formula  space group  system  method  result  experimental value
β-SrSi2  -  +3% biaxial strain in the (110) plane  RPBE  volume 25 Å3/atom  unstrained SrSi2 (I41/amd): volume = 22.63 Å³/atom (diffraction)
monoclinic Ag3Cu3AlSn  Pm, #6  +1.2% biaxial strain in the (001) plane  DFT-r2SCAN  density of states N(E) averaged over approximately EF ± 0.2 eV 0.263 states/eV per atom  -